compound	symmetry	case	theory	remark	result	experiment
MgHg2STe2	P3m1	(11-20) surface, 8.9 Å thick layer	GGA-PBEsol	-	surface formation energy 0.19 J m-2	-
Al5P3As2	Imm2	(100) surface, 5.9 Å thick layer	HSE06@PBE	-	computed smallest valence-to-conduction band gap at the same k-point 1.178 eV	-
ecandrewsite (ZnTiO3)	-	-	GGA-PBE	doubtful: it includes the strain energy of another functional's geometry	formation energy from the elements -2.35 eV/atom	formation enthalpy = -309.1 kcal/mol, or -2.681 eV/atom (298 K)
Ga2Al3As4Sb	R3m	(11-20) surface, 4.1 Å thick layer	GGA-PBE	-	IP 5.34 eV	-
BaSrHfTiO6	I-4	tantalum incorporated on the titanium sublattice (Ta_Ti), site fraction 1/4	GGA-PBEsol	-	energy of substitution 0.94 eV	-
chalcopyrite AgAlS2	-	copper incorporated on the silver sublattice (Cu_Ag), site fraction 1/8	MACE-MPA-0 (machine-learned potential)	-	energy of substitution 0.05 eV	-
SnGe	R-3m	(0001) surface, 21.5 Å film, hydrogen-capped	GGA-PBEsol	-	density of states within about 0.2 eV of the Fermi energy 0.035 states/eV per atom	-
Sn3PbSe3S	P4/mmm	-	r²SCAN	-	G_VRH 30.67 GPa; Hill-averaged Young's modulus 77.61 GPa; Hill-averaged Poisson ratio 0.265; vL (polycrystal) 3.882 km/s; speed of sound (shear waves, polycrystal) 2.194 km/s; ΘD (elastic) 241.8 K	-
BaSrCu4O4	I-4m2	-	SevenNet-l3i5 (machine-learned potential)	-	average volume per atom 16.1 Å³/atom	-
alpha-quartz GeO2	-	(0001) surface, 7.6 Å thick layer	WC	-	E_vac − E_CBM 5.35 eV	-
Be3Cu	C2/m	-	GGA-PBEsol	doubtful: it includes the strain energy of another functional's geometry	formation energy from the elements -0.06 eV/atom	-
Na3WMo2O6	C2/m	(100) surface, 5.1 Å thick layer	GGA-PBE	-	workfunction 2.38 eV	-
CdSnSb2	P3m1	(11-20) surface, 6.9 Å thick layer	GGA-PBEsol	-	workfunction 4.88 eV	-
rock-salt AlAs	Fm-3m	(110) surface, 13.0 Å film	rSCAN	doubtful: it includes the strain energy of another functional's geometry	surface formation energy 0.73 J m-2	-
C40 TaGe2	-	-	GGA-PBE	-	density of states within about 0.2 eV of the Fermi energy 0.383 states/eV per atom	-
Hf3TiAl2C2	P3m1	zirconium incorporated on the titanium sublattice (Zr_Ti), site fraction 1/4	r²SCAN	-	a-axis length 3.232 angstrom; cell parameter along the c axis 14.22 angstrom; mean dopant–neighbour distance over the 3 closest atoms 2.277 angstrom; relative change in mean atomic volume 1.324 %	-
SnPbPt2S3Se5	-	two-dimensional crystal	PET-OMat-S (machine-learned potential)	-	formation energy from the elements -0.31 eV/atom	-
B2 RuAl	Pm-3m	(110) surface, 4.2 Å thick layer	r²SCAN	-	computed electronic band gap 0.00 eV	bulk RuAl (Pm-3m): band gap = 0 eV (metallic, no gap)
Al2GaP2As	P3m1	(11-20) surface, 5.9 Å film	optB88-vdW	-	computed smallest valence-to-conduction band gap at the same k-point 0.648 eV	-
L12 Fe3Pt	-	-	MEAM (force field)	-	average volume per atom 12.6 Å³/atom	volume = 12.97 Å³/atom (diffraction)
Pt2GeSi	Pm	neutral silicon self-interstitial (Si_i), 32-atom supercell	optB88-vdW	-	density of states within about 0.4 eV of the Fermi energy 0.319 states/eV per atom	-
FePt	-	(110) slab, ≈8-Å-thick layer	GGA-PBEsol	-	density of states within about 0.2 eV of the Fermi energy 1.094 states/eV per atom; spin polarization P close to the Fermi level -54.53 %; largest local magnetic moment (spin contribution) 3.148 μ_B	-
GaSb	-	(10-10) film, about 11 Å thick, with As for the outermost Sb	PBEsol+D3(BJ)	-	E_vac − E_CBM 4.11 eV	-
RuRhAgAl	F-43m	neutral ruthenium-site vacancy (V_Ru), 32-atom supercell	r²SCAN	-	density of states within about 0.4 eV of the Fermi energy 0.950 states/eV per atom	-
Hf4AlN3	P63/mmc	neutral aluminum-site vacancy (V_Al), 48-atom supercell, referenced to the pure elements	r²SCAN	doubtful: it includes the strain energy of another functional's geometry	formation enthalpy 3.51 eV	-
W2MoS4Se2	-	neutral S vacancy (site 2 of 4) in a sheet, 27-atom cell, from the pure elements	GGA-PBE	doubtful: it includes the strain energy of another functional's geometry	formation enthalpy 2.79 eV	-
Ti3Co2Si3	Cmcm	-	r²SCAN	-	density of states within about 0.4 eV of the Fermi energy 0.730 states/eV per atom	-
In2TeSe	P4/mmm	-	SevenNet-0 (machine-learned potential)	-	average volume per atom 28.8 Å³/atom	-
VMoN2	P-6m2	Ru substituting for Mo, 1 in 8	GGA-PBEsol	-	a-axis length 2.777 angstrom; cell parameter along the c axis 10.89 angstrom; mean dopant–neighbour distance over the 6 closest atoms 2.167 angstrom; relative change in mean atomic volume -0.185 %	-
CoAg	P-6m2	(11-20) surface, 8.0 Å thick layer	GGA-PBEsol	-	density of states within about 0.2 eV of the Fermi energy 1.105 states/eV per atom; spin polarization P close to the Fermi level -64.02 %; largest local magnetic moment (spin contribution) 1.848 μ_B	-
Pd2Ni5	C2/m	(100) surface, 8.3 Å thick layer	LDA	-	density of states within about 0.2 eV of the Fermi energy 1.804 states/eV per atom; spin polarization P close to the Fermi level -72.65 %; largest local magnetic moment (spin contribution) 0.739 μ_B	-
CoPtNi	-	(001) slab, approximately 13 Å in thickness, {0001}-oriented in the parent hexagonal frame, palladium in place of the outermost platinum	GGA-PBEsol	-	density of states within about 0.2 eV of the Fermi energy 1.307 states/eV per atom; spin polarization P close to the Fermi level -73.60 %; largest local magnetic moment (spin contribution) 1.894 μ_B	-